Within PBE, the (11-20) surface of LiGeSi (R3m, No. 160) (9.7 Å film) is found to have a γ_surf of 0.8 J m⁻². the yttrium cobalt boride YCo4B (P6/mmm, No. 191) was studied in PBEsol, where its average volume per atom equals 12 Å3/atom. Experimentally, it has a volume of 12.54 Å³/atom (diffraction). The (1 0 0) surface of ordered In0.4Ga0.6As (C2, No. 5) (18.5 Å film) was studied in PBEsol, where its CBM depth below vacuum equals 3.9 eV. Within SCAN, As substituting for S (next to 3 Cd and 1 Mg) in MgCdS2 (P3m1) (1 in 18) is found to have a total spin magnetic moment of the cell of 1 Bohr magnetons and a highest spin moment of any atom of 0.287 Bohr magnetons. The (10-10) surface of titanium molybdenum nitride TiMoN2 (P-3m1, No. 164) (9.8 Å film) was studied in PBEsol, where its electronic density of states near the Fermi level (within about 0.2 eV) equals 0.469 states/eV per atom. The neutral V(Sc) defect (12-fold site) in scandium gallium telluride Sc6GaTe2 (P-62m, No. 189) (27-atom cell, from the pure elements) was studied in r2SCAN (remark: doubtful: it includes the strain energy of another functional's geometry), where its formation enthalpy equals 1.3 eV. The neutral F(i) defect in beta-indium(I) chloride (24-atom cell, Cl-rich) was studied in r²SCAN+rVV10, where its formation enthalpy equals -2.8 eV. Within PBE+D3(BJ), the P(S) defect (next to 3 Ta) in tantalum tungsten sulfide TaWS4 (P-6m2, No. 187) (under +1% of biaxial strain in the (0001) plane, 25% P) is found to have a lattice parameter a of 3.260 Å, a unit cell dimension c of 11.97 Å, an average distance from the dopant site to its 3 nearest neighbors of 2.458 Å and a per-atom volume change ΔV/V_0 of -0.257 %. Within PBE, the (0 0 1) surface of rock-salt magnesium sulfide (Fm-3m, No. 225) (15.5 Å film) is found to have a γ_surf of 0.4 J m⁻². The (0 1 0) surface of brookite titanium dioxide (4.6 Å film) was studied in LDA, where its ionisation energy equals 8.4 eV. In the lab, TiO2 (phase not stated) shows an ionisation energy of 7.3 eV. Ga substituting for Si in C11b NbSi2 (I4/mmm) (1 in 18) was studied in MACE-MPA-0 (machine-learned potential), where its substitution energy equals 0.5 eV. The (11-20) surface of silver subfluoride (Ag2F) (P-3m1) (7.4 Å film) was studied in PBEsol, where its γ_surf equals 0.8 J m⁻². An atomically thin sheet of 2H-tungsten disulfide (P63/mmc, No. 194) (4 layers) was studied in vdW-DF-cx, where its CBM depth below vacuum equals 4.2 eV. Experimentally, WS2 (R3m) has an electron affinity of 3.62 eV (film, 1 layer, inverse photoemission with UPS). The (110) surface of TiNiSi (F-43m) (9.9 Å film) was studied in PBE (remark: doubtful: the gap is so narrow that the bands may be crossed or inverted), where its theoretical lowest direct bandgap equals 0.200 eV. The (110) surface of cubic BAs (F-43m) (20.4 Å film) was studied in PBE+rVV10L, where its CBM depth below vacuum equals 4.8 eV. Cl substituting for S (site 1 of 4) in Cd5S4Se (Cm) (1 in 12) was studied in PBEsol (remark: doubtful: the moment doesn't fit the electron count, so bands are partly filled on this k-mesh), where its total spin magnetic moment of the cell equals 0.716 Bohr magnetons and its highest spin moment of any atom equals 0.031 Bohr magnetons. Within PBEsol, a neutral La vacancy (site 1 of 5) in La5YO9 (Cm) (45-atom cell, from the pure elements) is found to have a formation enthalpy of 12.5 eV. ordered Al0.625In0.125Ga0.25P0.25As0.75 (Pm, No. 6) was studied in HSE06 (remark: doubtful: it includes the strain energy of another functional's geometry), where its alloy formation enthalpy from the Pm parent compounds In3GaPAs3 and Al3GaPAs3 equals 3.795 meV per atom. Within PBE, the neutral Te(Sn) defect (site 1 of 3) in ordered SnS1.25Te0.75 (Cm, No. 8) (24-atom cell) is found to have an electronic density of states near the Fermi level (within about 0.4 eV) of 0.198 states/eV per atom. Within HSE06@PBE, the (0 1 0) surface of Al3Ga3As4Sb2 (Cm, No. 8) (18.8 Å film) is found to have a CBM depth below vacuum of 3.8 eV. An atomically thin sheet of rhombohedral molybdenum disulfide (1 layer) was studied in LDA, where its ionisation energy equals 6.2 eV. Measurements on MoS2 (2H monolayer, P63/mmc) find an ionisation energy of 6.02 eV (monolayer, UPS). Within PBEsol, ordered LiI0.75Cl0.25 (Pm-3m, No. 221) is found to have a theoretical band gap E_g of 4.1 eV. A sheet of VSnSe3S was studied in PBEsol (remark: doubtful: the average over energy may be far from the value at the Fermi level itself, and can even change the other way), where its electronic density of states near the Fermi level (within about 0.4 eV) equals 0.475 states/eV per atom. Within PBEsol, the zirconium indium nitride ZrInN2 (P4/mmm, No. 123) is found to have an electronic density of states near the Fermi level (within about 0.4 eV) of 0.286 states/eV per atom. The (1 1 0) surface of zinc-blende gallium phosphide (7.7 Å film) was studied in PBE+D3, where its CBM depth below vacuum equals 4.1 eV. When the (110) surface of GaP (F-43m) is measured, the electron affinity is 3.45 eV (single crystal, (110) face, cleaved surface, approximate preliminary value, photoemission). Within MACE-MPA-0+D3(BJ) (machine-learned potential), an atomically thin sheet of MnBi2Se2Te2 (R3m, No. 160) (1 layer) is found to have a formation energy of -0.3 eV atom⁻¹. Within PBEsol, GaAlN2 (P3m1) is found to have a lattice parameter a of 3.146 Å and a unit cell dimension c of 5.096 Å. TiZrN2 (R-3m) was studied in MS2, where its electronic density of states near the Fermi level (within about 0.4 eV) equals 0.400 states/eV per atom. MgAg2Al (Fm-3m) was studied in PBE, where its average volume per atom equals 17 Å3/atom. The (10-10) surface of SiAl2 (P-3m1, No. 164) (7.4 Å film) was studied in MACE-MPA-0 (machine-learned potential), where its γ_surf equals 0.7 J m⁻². Sb substituting for Se in PdSeS (Pca21) (1 in 8) was studied in PBEsol, where its lattice parameter a equals 5.737 Å, its lattice parameter b equals 6.842 Å, its unit cell dimension c equals 5.799 Å, its average distance from the dopant site to its 3 nearest neighbors equals 2.548 Å and its per-atom volume change ΔV/V_0 equals -5.387 %. Within RPBE, a (0001) film of Ru2Ir (about 13 Å thick ({111} on the underlying cubic axes), with Fe for the outermost Ru) is found to have a vacuum work function of 4.3 eV.